{"formula": "CaLa2SnO6", "sg": "R-3, #148", "xc": "r2SCAN", "remark": "without LO-TO splitting", "highest zone-center phonon frequency [cm-1]": 649}
{"formula": "La2SiO5", "sg": "P21/c", "case": "at 300 K", "xc": "r2SCAN", "median free path (heat carriers) [nm]": 23, "median speed (heat carriers) [km/s]": 2.7, "median lifetime (heat carriers) [ps]": 6.9}
{"formula": "YAu", "sg": "Cmcm, #63", "xc": "r2SCAN", "highest phonon frequency [cm-1]": 160, "mean phonon frequency [cm-1]": 102, "Debye temperature of the mean phonon frequency [K]": 196, "widest phonon gap [cm-1]": 0, "zero point energy [meV/atom]": 19.0, "isochoric specific heat at 298 K [J/(g K)]": 0.171}
{"formula": "Ag2CrF6", "sg": "P-1, #2", "xc": "r²SCAN+U", "remark": "without LO-TO splitting", "highest zone-center phonon frequency [cm-1]": 554}
{"formula": "CaGaTaO5", "sg": "C2/c", "xc": "r2SCAN", "strongest infrared line [cm-1]": 545, "strongest infrared line's intensity [km/mol]": 1593, "total infrared intensity [km/mol]": 8822, "highest polar longitudinal frequency [cm-1]": 824}
{"formula": "ZnInMoF6", "sg": "P312", "xc": "r²SCAN+U", "remark": "without LO-TO splitting", "highest zone-center phonon frequency [cm-1]": 490}
{"formula": "3R-CuInO2", "case": "at 600 K", "xc": "r2SCAN", "frequency below which heat is carried (50%) [cm-1]": 62, "frequency below which heat is carried (90%) [cm-1]": 163}
{"formula": "Ag5PS4Cl2", "sg": "Amm2, #38", "case": "free holes", "xc": "HSE06+SOC", "highest power factor over relaxation time (300 K) [×10¹⁰ W/(m K² s)]": 16, "highest power factor over relaxation time (600 K) [×10¹⁰ W/(m K² s)]": 32, "highest power factor over relaxation time (900 K) [×10¹⁰ W/(m K² s)]": 44}
{"formula": "Ba2CdAs2", "sg": "Cmc2_1, #36", "xc": "r2SCAN", "refractive indices for light polarised (along a)": 3.106, "refractive indices for light polarised (along b)": 3.046, "refractive indices for light polarised (along c)": 3.062}
{"formula": "Sr2TeF2", "sg": "I4/mmm", "case": "electrons", "xc": "r²SCAN+SOC", "Seebeck coefficient at 600 K (doping 1e+18 per cm³) [μV/K]": -682, "Seebeck coefficient at 600 K (doping 1e+19 per cm³) [μV/K]": -484, "Seebeck coefficient at 600 K (doping 1e+20 per cm³) [μV/K]": -288, "Seebeck coefficient at 600 K (doping 1e+21 per cm³) [μV/K]": -104}
{"formula": "BeSnAsP", "sg": "I2_12_12_1, #24", "xc": "r2SCAN", "remark": "signs depend on the cell's orientation", "ions' part of the Pockels coefficient (r63) [pm/V]": 0.09, "ions' part of the Pockels coefficient (r52) [pm/V]": -0.47, "ions' part of the Pockels coefficient (r41) [pm/V]": -0.53}
{"formula": "BeSiAsP", "sg": "Cc, #9", "xc": "r2SCAN", "mean longitudinal polar phonon [meV]": 60}
{"formula": "As2O5", "sg": "P4_12_12, #92", "experiment": "As2O5 (P212121): volume 12.07 Å³/atom (diffraction)", "xc": "r2SCAN", "volume [Å³/atom]": 12.3}
{"formula": "MgGaON", "sg": "Pca2_1, #29", "xc": "r2SCAN", "vibrational free energy (50 K) [meV/atom]": 76, "vibrational free energy (100 K) [meV/atom]": 75, "vibrational free energy (200 K) [meV/atom]": 68, "vibrational free energy (298 K) [meV/atom]": 56, "vibrational free energy (600 K) [meV/atom]": -18, "vibrational free energy (1000 K) [meV/atom]": -169}
{"formula": "MoMn2P12", "sg": "C2/c", "case": "at 300 K", "xc": "r2SCAN", "cubic forces at classical thermal displacements percent of harmonic": 12, "four phonon percent of heat carrying phonons scattering": 2, "tunnelling percent of conductivity": 1}
{"formula": "MnCr(PO4)2", "sg": "P2_1/m, #11", "xc": "HSE06", "electronic permittivity": 3.53, "refractive index": 1.88, "birefringence": 0.147, "reflectance below the gap": 0.093, "electronic polarisability [Å³ per formula unit]": 14.4}